DFT results

We ran r²SCAN+rVV10 on tetragonal Na₅WSbSe₈ (space group I4̄m2, no. 119) and found that its V/N is 26.7 Å3/atom.
We ran r²SCAN+rVV10 on As4S5 (space group P21/m) and found that its V/N is 25.2 Å3/atom. When As4S5 (P21/m) is measured, the volume is 25.17 Å³/atom (diffraction).
We ran r2SCAN meta-GGA on tetragonal Ru₃Nb₅O₁₆ (space group P4̄2₁m, no. 113) and found that its V/N is 11.3 Å3/atom.
We ran r2SCAN meta-GGA on monoclinic Sn₅O₆ (space group P2₁/c, no. 14) and found that its V/N is 17.7 Å3/atom.
When Ag2MgSnSe4 (space group I-4) is calculated with r²SCAN+rVV10, the V/N is 27.0 Å3/atom.
We ran r2SCAN meta-GGA on orthorhombic Mn₂ZnB₂ (space group Cmmm, no. 65) and found that its V/N is 9.9 Å3/atom.
When CuAu-ordered In₀.₅Ga₀.₅Sb (space group P4̄m2, no. 115) is calculated with r²SCAN+rVV10, the V/N is 31.5 Å3/atom.
We ran HSE06 hybrid DFT on inverse trirutile Cr2WO6 (space group P42/mnm) and found that its V/N is 10.3 Å3/atom. When Cr2WO6 (P42/mnm) is measured, the volume is 10.28 Å³/atom (diffraction).